Calculated properties

Na2HgO2 (I4/mmm), -4.5% biaxial strain in the (001) plane, other dimensions held by HSE06@PBE => calculated band-gap energy 2.90 eV
alpha-Na₂MoO₄ by PBEsol => calculated band-gap energy 4.43 eV [measured: optical gap = 4.57 eV (absorption edge from [F(R)hv]^2 plot, UV-Vis diffuse reflectance)]
B3 AlAs by PBEsol0 => calculated band-gap energy 2.64 eV [measured: band gap = 2.17 eV (298 K)]
K₂S (Fm3̄m, #225) by GW (G0W0 from PBE) => calculated band-gap energy 4.06 eV
zincblende InSb (F4̄3m, #216), 2 GPa by PBEsol => calculated band-gap energy 0.00 eV [measured: InSb (sphalerite, F-43m) at ambient pressure: band gap = 0.18 eV (at Γ)]
Al₂AsSb (P4̄m2, #115), (001)-plane biaxial strain: +2% by HSE03 => calculated band-gap energy 1.13 eV
Ca₆AsP₂I₃ (C2/m, #12) by HSE06@PBE => calculated band-gap energy 2.36 eV
InMgBi (P4/nmm, #129) by PBEsol => calculated band-gap energy 0.00 eV
Pb₄Se₃S (Pm3̄m, #221) by LDA => calculated band-gap energy 0.00 eV
CaF2-type CoSi₂, 15 GPa by r2SCAN => calculated band-gap energy 0.00 eV
In2AlN3 (P3m1), on the lattice of Ga2AlN3 by PBEsol => calculated band-gap energy 0.74 eV
Na₂O (Fm3̄m, #225), 2.5 GPa by PBE0@PBE => calculated band-gap energy 4.40 eV
NaNbO₂ (P6₃/mmc, #194) by PBE0@PBE => calculated band-gap energy 2.85 eV
Y₂C (R3̄m, #166), (0001)-plane biaxial strain: +4.5% by r2SCAN => calculated band-gap energy 0.00 eV [measured: unstrained Y2C (R-3m): band gap = 0 eV (metallic, no gap)]
CsAu₃Te₂ (P3̄m1, #164), at the lattice parameters of CsAu₃Se₂ by r2SCAN => calculated band-gap energy 1.66 eV
cubic BAs, (110)-plane biaxial strain: +2.4% by GFN1-xTB (tight binding) => calculated band-gap energy 1.13 eV [measured: unstrained BAs (zincblende, F-43m): band gap = 1.82 eV]
SnSi₅ (I4̄m2, #119) by HSE06@PBE => calculated band-gap energy 0.82 eV
TiAl (I4₁/amd, #141) by PBEsol => calculated band-gap energy 0.00 eV [measured: TiAl (P4/mmm): band gap = 0 eV (metallic, no gap)]
CaAl₂C₂ (P3̄m1, #164) by HSE06@PBE => calculated band-gap energy 1.71 eV
Hf₂ZrC₂N (I4mm, #107) by rev-vdW-DF2 => calculated band-gap energy 0.00 eV
AlBAs₂ (P4̄m2, #115) by WC => calculated band-gap energy 0.58 eV
InGaAlSb3 (Imm2) by MS2 => calculated band-gap energy 0.55 eV
MgSiN2 (R-3m) by HSE06@PBE => calculated band-gap energy 5.72 eV [measured: MgSiN2 (wurtzite-type superstructure, orthorhombic, Pna21): band gap = 5.6 eV (powder, X-ray absorption and emission spectroscopy)]
Zr₃HfN₄ (Cmmm, #65), at the lattice parameters of Zr₃TiN₄ by PBE => calculated band-gap energy 0.00 eV
LiNiH₂ (P4/mmm, #123) by PBEsol => calculated band-gap energy 0.00 eV
hexagonal close-packed Y, 1 GPa by LDA => calculated band-gap energy 0.00 eV [measured: Y (α, P63/mmc) at ambient pressure: band gap = 0 eV (a metal, no gap)]
GaP (F-43m), on the lattice of GaAs by HSEsol => calculated band-gap energy 1.72 eV [measured: unstrained GaP (zinc-blende, F-43m): band gap = 2.3 eV (indirect)]
Zn₂STe (P3m1, #156) by HSE06@PBE => calculated band-gap energy 1.07 eV [measured: ZnS0.5Te0.5 (alloy): band gap = 2.36 eV]
6H-SiC (P6₃mc, #186), +3% uniaxial deformation along [0001], cell otherwise fixed by PBE+D3(BJ) => calculated band-gap energy 1.89 eV [measured: unstrained SiC (6H, P63mc): band gap = 2.9 eV]
Li2O (Fm-3m) by HSE06 => calculated band-gap energy 6.68 eV [measured: band gap = 8.0 eV (single crystal)]
w-AlN, 20 GPa by LDA => calculated band-gap energy 4.90 eV [measured: AlN (2H, P63mc) at ambient pressure: band gap = 6.2 eV (direct)]
clausthalite (PbSe), (001)-plane biaxial strain: -1.6% by LDA => calculated band-gap energy 0.00 eV [measured: unstrained PbSe (halite, Fm-3m): band gap = 0.27 eV]